MACE-MPA-0 (machine-learned potential) gives Cd4HgS5 (R3m) a lowest zone-centre optic mode frequency (negative when imaginary) of 22.67 cm⁻¹. GGA-PBE predicts that 6H-zinc(II) sulfide (P6_3mc, No. 186) has a lattice parameter along the a axis of 3.848 Å and a unit-cell edge length c of 18.88 Å. Measurements on ZnS (P63mc) find a = 3.821, c = 18.73 Å (6H). LDA gives the neutral fluorine interstitial in MgZnO2 (R-3m, No. 166) (28-atom supercell) a maximum host-atom displacement of 1.509 Å. LDA gives ScIn2Al3Mg3O12 (Cm, No. 8) (remark: doubtful: it includes the strain energy of another functional's geometry) a ΔHf of -2.95 eV atom⁻¹. r²SCAN predicts that the (010) face of orthorhombic nickel monogermanide (3.5-Å-thick slab) has a workfunction of 5.04 eV. GGA-PBEsol gives the (100) face of PdNiSi2 (Pmn2_1, No. 31) (10.2-Å-thick slab) a DOS within ~0.2 eV of EF of 0.366 states/eV per atom. GGA-PBEsol gives a (11-20) film of TiS (about 11 Å thick, with O for the outermost S) a mean nearest-neighbor separation of 2.284 Å, a thickness t measured between outermost atomic centres of 9.025 Å and a nearest-neighbour distance from a substitution site to the rest of the slab of 1.971 Å. GGA-PBE predicts that the (010) face of zirconium diphosphide (Pnma, No. 62) (7.0-Å-thick slab) has a workfunction of 4.46 eV. PBE+D3(BJ) predicts that platinum(IV) oxide (P6_3mc, No. 186) has a calculated band gap of 1.32 eV. In the lab, PtO2 (P-3m1) shows a band gap of 1.3 eV (film, optical). GGA-PBE predicts that the (001) face of LaMnSi2 (Cmcm, No. 63) (8.1-Å-thick slab) has a DOS within ~0.2 eV of EF of 0.644 states/eV per atom, a spin polarisation in the vicinity of the Fermi level of -13.28 % and a maximum local spin moment of 2.946 μB. rSCAN predicts that CaTaFe4 (F-43m, No. 216) has a DOS within ~0.4 eV of EF of 0.491 states/eV per atom, a spin polarisation in the vicinity of the Fermi level of -13.56 % and a maximum local spin moment of 2.262 μB. r²SCAN gives indium on the silicon site in TiVSiGe (Pmm2, No. 25) (x_In = 25%) a DOS within ~0.4 eV of EF of 0.678 states/eV per atom.